First-principles data

1. Ge2Se3Sr (space group P-3m1): r2SCAN calculated density 5.147 g/cm^3, average nearest-neighbor distance 2.902 angstrom, a-axis lattice constant 4.143 angstrom, c-axis lattice parameter 10.20 angstrom, average of the 6 shortest interatomic distances from the Se site 2.937 angstrom
2. AlAsP3Sb3 (space group Amm2): PBEsol calculated density 5.596 g/cm^3, average nearest-neighbor distance 2.657 angstrom, a-axis lattice constant 3.899 angstrom, unit cell dimension b 11.01 angstrom, c-axis lattice parameter 7.745 angstrom, mean bond length at the Sb site for 4-fold coordination 2.754 angstrom
3. GeNV2 (space group P63/mmc): r2SCAN calculated density 6.763 g/cm^3, average nearest-neighbor distance 2.160 angstrom, a-axis lattice constant 2.986 angstrom, c-axis lattice parameter 11.99 angstrom, average of the 3 shortest interatomic distances from the V site 2.007 angstrom [experiment: a = 2.987, c = 12.257 Å (powder XRD)]
4. TeW3 (space group Pm-3n): r2SCAN calculated density 16.61 g/cm^3, average nearest-neighbor distance 2.646 angstrom, a-axis lattice constant 5.140 angstrom, average of the 14 shortest interatomic distances from the W site 2.986 angstrom
5. In3Ga3S3TeSe2 (space group P31m): r2SCAN+D3(BJ) calculated density 4.883 g/cm^3, average nearest-neighbor distance 2.519 angstrom, a-axis lattice constant 6.666 angstrom, c-axis lattice parameter 8.266 angstrom, mean bond length at the Se site for 3-fold coordination 2.593 angstrom, mean bond length at the Te site for 3-fold coordination 2.770 angstrom
6. BaZnCdO3 (space group Imm2): r2SCAN calculated density 6.814 g/cm^3, average nearest-neighbor distance 2.188 angstrom, mean bond length at the Zn site for 5-fold coordination 2.114 angstrom, mean bond length at the Cd site for 5-fold coordination 2.240 angstrom
7. InS3Sn (space group P-31m): r2SCAN+D3(BJ) calculated density 4.459 g/cm^3, average nearest-neighbor distance 2.473 angstrom, a-axis lattice constant 6.498 angstrom, c-axis lattice parameter 6.716 angstrom, average of the 4 shortest interatomic distances from the Sn site 2.481 angstrom
8. Ag3ScCl6 (space group R-3): r2SCAN calculated density 4.085 g/cm^3, average nearest-neighbor distance 2.548 angstrom, a-axis lattice constant 6.804 angstrom, c-axis lattice parameter 17.68 angstrom, mean bond length at the Ag site for 6-fold coordination 2.787 angstrom